{"compound": "ordered Mg₀.₆Zn₀.₄O(110) slab", "space_group": "I4/mmm", "system": "4.2 Å thick film", "method": "GGA-PBE", "remark": "doubtful: it includes the strain energy of another functional's geometry", "surface energy [J/m2]": 0.7}
{"compound": "ordered W₀.₈Mo₀.₂", "space_group": "C2/m", "method": "MACE-MPA-0 (machine-learned potential)", "volume [Å³/atom]": 16}
{"compound": "PtFe", "system": "(110)-oriented slab, approximately 8 Å thick, with Ru on the outermost Fe sites", "method": "LDA", "net moment [μB/atom]": 0.7}
{"compound": "Cd₃HgZn₂Se₆", "space_group": "P3m1", "system": "point defect V_{Cd}× (site 3 of 3), 36-atom supercell", "method": "GGA-PBE", "remark": "doubtful", "net spin moment of the cell [μB]": 0.254, "largest spin moment on one atom [μB]": 0.054}
{"compound": "MoRu₃", "space_group": "Fm-3m", "method": "LDA", "remark": "doubtful: it includes the strain energy of another functional's geometry", "energy of mixing from Mo and Ru in the Im-3m structure [meV/atom]": -25.90}
{"compound": "Co₃PtPd₈Ni₄", "space_group": "R3m", "method": "MACE-MPA-0 (machine-learned potential)", "elastic constant C44 [GPa]": 60.23, "highest zone-centre vibration of the computed cell [cm⁻¹]": 260.1}
{"compound": "2H-tin(IV) sulfide", "space_group": "P-3m1", "system": "two-dimensional crystal, 3-layer", "method": "PBEsol+D3(BJ)", "mean electron mass [m_e]": 0.38}
{"compound": "GaAlN2", "space_group": "R3m", "system": "(11-20) surface, 6.3 Å film", "method": "LDA", "remark": "doubtful: it includes the strain energy of another functional's geometry", "surface energy [J/m2]": 2.4}
{"compound": "ZrSnS₂Se₂", "space_group": "Pm", "system": "point defect I_{Se} (next to 2 Sn and 1 Zr), on 1 of 8 sublattice sites", "method": "r2SCAN+rVV10", "remark": "doubtful: it includes the strain energy of another functional's geometry", "substitution energy [eV]": -0.6}
{"compound": "PbZrBr₆", "space_group": "P312", "method": "rev-vdW-DF2", "volume [Å³/atom]": 35}
{"compound": "ZnTe (zinc telluride)", "space_group": "F-43m", "system": "(110) surface plane, 8.7 Å thick film", "observed": "bulk ZnTe (F-43m): band gap = 2.39 eV (2 K)", "method": "GLLB-SC", "calculated band gap [eV]": 2.8}
{"compound": "Sc₂Ge₂Te₅", "space_group": "P-3m1", "system": "point defect Ge_{Sc}×, 36-atom supercell, referenced to the pure elements", "method": "LDA", "remark": "doubtful: it includes the strain energy of another functional's geometry", "defect formation energy [eV]": 2.9}
{"compound": "Nb₅TeSeS₂", "space_group": "Cm", "method": "GGA-PBEsol", "volume [Å³/atom]": 18}
{"compound": "ordered Si₀.₃₇₅Ge₀.₆₂₅", "space_group": "P-43m", "method": "r²SCAN", "remark": "doubtful", "energy of mixing from Si and Ge in the Fd-3m structure [meV/atom]": 13.61}
{"compound": "Sn2GeSiO8", "space_group": "P2", "system": "neutral Ge-on-Si antisite, 48-atom cell, from the pure elements", "method": "RPBE", "remark": "doubtful: it includes the strain energy of another functional's geometry", "defect formation energy [eV]": 3.5}
{"compound": "Si₂CGe(10-10) slab", "space_group": "P6₃mc", "system": "8.8 Å thick film", "method": "PBE+D3(BJ)", "remark": "doubtful: it includes the strain energy of another functional's geometry", "surface energy [J/m2]": 0.8}
{"compound": "ordered LiI₀.₇₅Cl₀.₂₅", "space_group": "Pm-3m", "method": "GGA-PBE", "bulk modulus [GPa]": 21}
{"compound": "ordered Ta₀.₅Nb₀.₅P", "space_group": "Imm2", "method": "GGA-PBEsol", "density of states within about 0.2 eV of the Fermi level [states/eV per atom]": 0.186}
{"compound": "chalcopyrite copper gallium selenide(110) slab", "system": "10.0 Å thick film", "observed": "bulk CuGaSe2 (chalcopyrite, I-42d): band gap = 1.65 eV (direct)", "method": "r2SCAN+D3(BJ)", "calculated band gap [eV]": 1.2}
{"compound": "ordered PbS₀.₇₅Se₀.₂₅", "space_group": "Pmmm", "method": "r²SCAN", "energy of formation [eV/atom]": -0.7}
{"compound": "GaSn", "system": "(100) film, about 11 Å thick", "method": "GGA-PBE", "density of states within about 0.2 eV of the Fermi level [states/eV per atom]": 0.503}
{"compound": "ordered W₀.₅Mo₀.₅O₂(010) slab", "space_group": "Cmmm", "system": "3.5 Å thick film", "method": "GGA-PBE", "work function [eV]": 5.5}
{"compound": "ordered InSe₀.₅S₀.₅", "space_group": "R3m", "system": "two-dimensional crystal, 2-layer", "method": "PBE+rVV10L", "remark": "doubtful", "ionization energy [eV]": 5.7}
{"compound": "ordered Cd₀.₅Zn₀.₅S(11-20) slab", "space_group": "P3m1", "system": "3.9 Å thick film", "method": "GGA-PBEsol", "ionization energy [eV]": 6.3}